DFT results

ZnAl2O4 spinel (Fd-3m); MACE-MPA-0+D3(BJ) (machine-learned potential); atomic volume 9.6 A^3/atom [measured: volume 9.44 Å³/atom (diffraction)]
Cd<sub>2</sub>SiMoO<sub>7</sub> (Cm, monoclinic), neutral oxygen vacancy (VO) (site 4 of 5), 33-atom cell; HSE06@PBE; calculated largest energy gap near the Fermi level 2.126 eV; calculated E<sub>LUMO</sub> − E<sub>HOMO</sub> 1.872 eV
In4AlP3As2 (R3m), (11-20) surface, 8.3 Å film; r2SCAN+rVV10 (remark: doubtful: it includes the strain energy of another functional's geometry); surface formation energy 0.75 J/m²
ZrVF<sub>6</sub> (I4/mmm, tetragonal); DFT (r2SCAN); largest local magnetic moment (spin contribution) 2.216 Bohr magnetons
NiZnSn<sub>2</sub>, (10-10) film, about 7 Å thick, with Ge for the outermost Sn; vdW-DF-C09 (remark: doubtful); average DOS within approximately ±0.2 eV of the Fermi level 0.424 states/eV per atom
BeCdO<sub>2</sub> (Pmn2<sub>1</sub>, orthorhombic); DFT (PBEsol); B<sub>0</sub> 144 GPa
Cs<sub>3</sub>BiAs<sub>2</sub>F<sub>18</sub> (P-3, trigonal); DFT-LDA; alloy formation enthalpy from the R-3 parent compounds CsAsF<sub>6</sub> and CsBiF<sub>6</sub> 2.685 meV atom⁻¹
Sn<sub>2</sub>Si<sub>3</sub>C<sub>4</sub>Ge (R3m, rhombohedral), (11-20) face, 6.8 Å film; DFT (r2SCAN); calculated E<sub>gap</sub> 0.00 eV
rutile SnO2 (P42/mnm), (001) surface, 8.0 Å film; DFT (PBEsol); E<sub>vac</sub> − E<sub>CBM</sub> 5.92 eV [measured: SnO2 (P42/mnm): electron affinity 4.8 eV]
ZrS<sub>2</sub> (zirconium disulfide) (P-3m1, trigonal), neutral sulfur vacancy (VS), under -4.5% of biaxial strain in the (0001) plane, 27-atom cell, S-rich; DFT-LDA (remark: doubtful: it includes the strain energy of another functional's geometry); ΔE<sub>f</sub> 3.02 eV
CrAs (chromium arsenide) (Pnma, orthorhombic), (010) face, 7.2 Å film; DFT-LDA; average DOS within approximately ±0.4 eV of the Fermi level 0.656 states/eV per atom; near-E<sub>F</sub> spin polarization 43.99 %; largest local magnetic moment (spin contribution) 3.320 Bohr magnetons
InN (indium nitride) (F-43m, cubic), (110) face, 5.3 Å film; DFT (PBEsol); E<sub>vac</sub> − E<sub>CBM</sub> 4.60 eV [measured: InN (P63mc): electron affinity 5.8 eV (approximate value)]